First-principles data

vacancy-ordered double perovskite Rb2SeBr6, -2.4% uniaxial strain along [111] by DD-r2SCANH → calculated lowest direct band-gap energy E_dir 3.512 eV
Mg2Ge5ZnO8 (space group P4mm), at 1.5 GPa by DFT-HSE06 → calculated lowest direct band-gap energy E_dir 1.931 eV, median energy of optical excitations 6.815 eV
chrysene (C18H12), at 1.5 GPa by r2SCAN+D3(BJ) → calculated lowest direct band-gap energy E_dir 2.478 eV [experiment: C18H12 (C2/c) at ambient pressure: optical gap 3.3 eV (20 K, transmission EELS)]
BaAg2SnSe3Te (space group P1) by DFT-HSE06 → calculated lowest direct band-gap energy E_dir 1.175 eV